compound & symmetry & functional & atomic volume [Å^3/atom] & experimental value \\
\hline
SrAg2Si2 & I4/mmm & r2SCAN & 20.2 & volume 20.11 Å³/atom (diffraction) \\
La2IrO6 & P212121 & r2SCAN & 14.7 & - \\